Computed values

SevenNet-l3i5 (machine-learned potential) run on Cs2NaZnF6 [Fm-3m, #225], at p = 4 GPa finished: atomic volume = 15.9 Å³/atom
PBEsol run on Pb2SSe [P-4m2] (remark: doubtful) finished: harmonic average of the effective mass of holes over crystal directions = 0.552 mₑ
HSE06 run on Ag2InGaSe4 [I-4], on the lattice of Ag2InGaS4 finished: calculated minimum direct energy gap = 1.464 eV [experiment: unstrained AgGa0.5In0.5Se2 (alloy, I-42d): band gap 1.4 eV (optical transmission edge)]
PBEsol run on NbNiPt [C2/c, #15], +4.5% biaxial (001) strain at constant perpendicular cell length (remark: without LO-TO splitting) finished: top zone-centre optical mode = 248 cm^-1
PBEsol run on YScIn2N4 [I4/mmm, #139], at p = 8 GPa (remark: without LO-TO splitting) finished: top zone-centre optical mode = 514 cm^-1
LDA run on La2PdCuGe2 [P-6m2, #187] finished: atomic volume = 21.3 Å³/atom
BEEF-vdW run on SnTiSSe3 [P3m1, #156] finished: enthalpy of formation = -0.72 eV atom⁻¹
PBEsol+SOC run on FeCd2Ag [P4/mmm], +2% biaxial strain in the (001) plane finished: N(E) within ~0.2 eV of EF = 0.584 states/eV per atom, largest single-site spin moment (m_max) = 2.600 μB, maximum absolute local orbital moment = 0.091 μB
AK13 run on Al2Ga2GeAs2Se [C2, #5] finished: harmonic average of the effective mass of holes over crystal directions = 0.402 mₑ
rVV10 run on Bi4As2S3 [P-3m1, #164] finished: softest optical mode frequency at q = 0 (negative if unstable) = -30.98 cm^-1
HISS run on Al2PAs [Pmn21] finished: calculated minimum direct energy gap = 2.380 eV
HSE06 run on BaSr3Ca4Sb4 [Amm2] finished: energy of mixing ΔE_mix (reference states: SrCaSb and BaCaSb, both in space group I4/mmm) = 4.186 meV per atom
vdW-DF-cx run on Ta2CoP [Amm2, #38] finished: atomic volume = 14.1 Å³/atom
PET-OMAD-S (machine-learned potential) run on ordered Mg0.5Hg0.5S [Pmc21, #26] finished: enthalpy of formation = -0.80 eV atom⁻¹
PET-OMat-S (machine-learned potential) run on Fe2Zn2OTe3 [C222, #21] finished: arithmetic mean of the Voigt and Reuss shear moduli = 11.49 GPa, aggregate Young's modulus Y (VRH) = 31.49 GPa, Poisson's ratio from the Hill-averaged bulk and shear moduli = 0.371, polycrystalline longitudinal sound velocity = 3.101 km/s, transverse wave speed cT in a polycrystalline solid = 1.405 km/s, elastic-constant Debye temperature TD = 166.1 K
rVV10 run on alpha-lead(II) oxide, uniaxial strain ∥ [100]: +0.8% finished: calculated minimum direct energy gap = 1.989 eV [experiment: unstrained PbO (P4/nmm): smallest direct gap 2.84 eV (300 K, optical absorption)]